Calculated properties

Hg3Al2S6 (R3) by DFT (PBEsol) → hole mass (harmonic mean over directions) 0.597 m_e
TaC (P63/mmc), initially NiAs-type by PET-OMat-S (machine-learned potential) → bulk modulus 279 GPa; vs experimental value: TaC (Fm-3m): bulk modulus 330 GPa (298 K, isothermal)
TiFe (Pm-3m) by DFT (PBEsol) → mean Fermi velocity 4.231 10⁵ m/s
MoSiC2 (P3m1) by DFT (r2SCAN) → volume 11.6 Å³ per atom
3C-SiC (F-43m), -1% uniaxial strain along [001] by vdW-DF-cx (remark: doubtful: the result may have an error that comes from the set-up or the analysis) → electron effective mass 0.30 electron masses; vs experimental value: unstrained SiC (3C, F-43m): electron mass 0.32 m_e (conductivity)
Nb4CrN5 (I4/mmm) by DFT (r2SCAN) (remark: not the ground state) → magnetic moment 0.30 μB per atom
Fe2GaAl (P4/mmm) by DFT (PBE) → calculated band gap 0.00 eV
TiSe2, 2D sheet by PET-MAD-S 1.6 (machine-learned potential) (remark: without LO-TO splitting) → highest zone-center phonon 313 cm⁻¹
W4S3Se4Te (Cm) by rev-vdW-DF2 → calculated smallest direct gap 1.190 eV
Sc6InN7 (R-3m), (0001) biaxial strain, ε = +3% by DFT (PBEsol) → volume 11.9 Å³ per atom
Y3Sc3InN7 (R3m) by PET-OMat-S (machine-learned potential) (remark: without LO-TO splitting) → highest zone-center phonon 594 cm⁻¹
Heusler TiFe2Sn (Fm-3m) by DFT (PBE) → lattice constant a 6.035 Å, density 8.409 g/cm³, mean distance to the nearest neighbour 2.613 Å, shortest distance from Fe to its first shell of neighbours 2.613 Å, longest distance from Fe to its first shell of neighbours 2.613 Å; vs experimental value: a = 6.065 Å (L2_1 full Heusler, 300 K, synchrotron powder XRD)
Zr3Si3N8 (P-6) by DFT (r2SCAN) (remark: doubtful) → hole mass (harmonic mean over directions) 3.354 m_e
HInO2 (Pnnm) by DFT (PBE) → calculated band gap 2.26 eV; vs experimental value: HInO2 (Pmn21): optical gap 3.7 eV (at an unstated temperature, by diffuse reflectance, on a powder)
Pb2ZrHfO6 (P4mm) by DFT (r2SCAN) → electron effective mass 0.33 electron masses
W8CoNiSi2 (P422), (001) biaxial strain, ε = -3% by DFT (PBEsol) → lattice constant a 5.729 Å, lattice constant c 4.960 Å, density 16.77 g/cm³, mean distance to the nearest neighbour 2.468 Å, shortest distance from Co to its first shell of neighbours 2.465 Å, longest distance from Co to its first shell of neighbours 2.480 Å